Na2TaNbO6 (Pmm2, orthorhombic), SL with (m, n) = (1, 1) | DFT (PBEsol) | E_form -2.61 eV atom⁻¹
Ge2SiCAs4O2 (P1, triclinic), SL with (m, n) = (1, 1) | DFT (PBEsol) | conduction-band effective mass 0.41 m₀
PdRuCo8 (P2/m, monoclinic), SL with (m, n) = (1, 1) | DFT (PBEsol) | E_form 0.10 eV atom⁻¹
TaNbC (P3m1, trigonal) | revPBE | E_form -0.62 eV atom⁻¹
MnFeNi (I4mm, tetragonal) | PET-OMat-S (machine-learned potential) | V/N 11.3 Å³ per atom
WSeTe, two-dimensional crystal | HSE06 hybrid DFT | theoretical minimum direct energy gap 2.018 eV
HfCoNi (Imma, orthorhombic), SL with (m, n) = (1, 1) | optB88-vdW | net magnetic moment μ 0.00 Bohr magnetons per atom
Pt2SeSTe2 (P3m1), 2 + 2 superlattice | DFT (PBE) (remark: doubtful: it includes the strain energy of another functional's geometry) | E_form -0.29 eV atom⁻¹
In2GaAlAs2P2 (Pmm2), 2 + 2 superlattice | DFT (PBE) | crystal density 4.482 g cm⁻³ | average distance from each atom to its closest neighbor 2.486 Å | lattice parameter a 4.124 Å | unit-cell parameter b 8.251 Å | c-axis length 11.72 Å | average distance between As and its 4 nearest neighbours 2.564 Å
HfSeTe, two-dimensional crystal, 2L, θ = 180°, Te atop Se | PBE+rVV10L (remark: doubtful) | work function 4.86 eV
WMoCo3Ni3 (P3m1, trigonal), SL with (m, n) = (2, 2) | MACE-MPA-0 (machine-learned potential) | V/N 11.8 Å³ per atom
BaAgAs (P6_3/mmc, hexagonal) | DFT (PBEsol) | second-order elastic constant C44 29.57 GPa | ν (Hill average) 0.242 | longitudinal acoustic velocity (polycrystalline average) 3.804 km s⁻¹ | polycrystalline shear wave velocity 2.220 km s⁻¹ | θD from the mean sound velocity 245.3 K
CdZnS2 (P3m1, trigonal) | DFT (PBE) (remark: doubtful: it includes the strain energy of another functional's geometry) | E_form -0.67 eV atom⁻¹
GeSb2Se4, sheet, two layers, parallel, Se over Sb | rev-vdW-DF2 | lattice parameter a 3.995 Å | average distance from each atom to its closest neighbor 2.786 Å | thickness between the outermost atoms 23.94 Å | interlayer separation d (center to center) 13.45 Å
3R-MoSSe | LDA (VWN) | theoretical band gap 0.61 eV [experiment: MoSSe (P3m1): optical gap = 1.68 eV (film, 1 layer, photoluminescence)]
Bi2S3, sheet, two layers, turned 180°, S over Bi | rev-vdW-DF2 | ionization potential 6.30 eV